Simulation summary

With r²SCAN, we obtain for Ba3Ag2S4 [C2/c] a formation enthalpy of -1.64 eV/atom.
Measurements on Mg3(PO4)2 (P21/c) find a formation enthalpy of -3780 kJ/mol (powder, 298 K, tabulated thermochemical value). Calculations on farringtonite Mg3(PO4)2 with r2SCAN+rVV10 yield a formation enthalpy of -2.89 eV/atom.
With HSE06, we obtain for SrCa2Ti2O7 [Cmc2_1] a formation enthalpy of -3.22 eV/atom.
With r²SCAN, we obtain for Nb5Ga4 [P6_3/mcm] a formation enthalpy of -0.42 eV/atom.